- LiNaS₂Zn (P3m1, trigonal): DFT (r2SCAN) non-SOC r2SCAN band gap 2.47 eV; vs measured: LiNaS2Zn (alloy, P-3m1): band gap = 3.41 eV (UV-Vis transmission)
- C₁₆H₁₅N₃O₃S (P1̄, triclinic): DFT (r2SCAN) non-SOC r2SCAN band gap 2.05 eV
- Sr2ScNbO6 (P21/c): DFT (r2SCAN) non-SOC r2SCAN band gap 3.54 eV
- CaLa₂O₆Pb (R3, rhombohedral): DFT (r2SCAN) non-SOC r2SCAN band gap 2.84 eV
- Cu₃P₇Sn (P2₁/m, monoclinic): DFT (r2SCAN) non-SOC r2SCAN band gap 0.69 eV
- Tl4Cd3F10 (I4/mmm): DFT (r2SCAN) non-SOC r2SCAN band gap 4.16 eV
- rubidium magnesium hydride (R3̄m, rhombohedral): DFT (r2SCAN) non-SOC r2SCAN band gap 3.43 eV
- FrO₆SbTe (Imma, orthorhombic): DFT (r2SCAN) non-SOC r2SCAN band gap 1.49 eV
- InSb₃Te₆ (P2₁/m, monoclinic): DFT (r2SCAN) non-SOC r2SCAN band gap 0.18 eV
- TiIrCuSn (F-43m): DFT (r2SCAN) non-SOC r2SCAN band gap 0.46 eV
- Cl₃CsI (I4/mmm, tetragonal): DFT (r2SCAN) non-SOC r2SCAN band gap 1.86 eV
- Cd₃Ge₃O₁₂Sc₂ garnet: DFT (r2SCAN) non-SOC r2SCAN band gap 3.13 eV
- PbTi2O6 (C2/m): DFT (r2SCAN) non-SOC r2SCAN band gap 1.40 eV
- K2Bi2Al2O7 (P-3m1): DFT (r2SCAN) non-SOC r2SCAN band gap 3.57 eV
- NaO₄PbV (P2₁/m, monoclinic): DFT (r2SCAN) non-SOC r2SCAN band gap 3.61 eV
- C₁₁H₁₃ON₄Cl (P1, triclinic): DFT (r2SCAN) non-SOC r2SCAN band gap 3.37 eV
- F₈Hg₂RbTl (P2/m, monoclinic): DFT (r2SCAN) non-SOC r2SCAN band gap 2.35 eV
- HgO₂Sr (R3̄m, rhombohedral): DFT (r2SCAN) non-SOC r2SCAN band gap 2.85 eV
- AgCaO₄P (Cmcm, orthorhombic): DFT (r2SCAN) non-SOC r2SCAN band gap 2.54 eV
- K₂O₆Sc₂Sn (C2/m, monoclinic): DFT (r2SCAN) non-SOC r2SCAN band gap 4.29 eV
- GeS (P212121): DFT (r2SCAN) non-SOC r2SCAN band gap 1.38 eV; vs measured: GeS (orthorhombic, Pnma): band gap = 1.8 eV
- C₈H₈B₂F₄ (P2₁/c, monoclinic): DFT (r2SCAN) non-SOC r2SCAN band gap 3.19 eV
- Cl₅Cs₂SeTa (I4mm, tetragonal): DFT (r2SCAN) non-SOC r2SCAN band gap 2.17 eV
- Br₆MgTlY (P3̄1c, trigonal): DFT (r2SCAN) non-SOC r2SCAN band gap 3.97 eV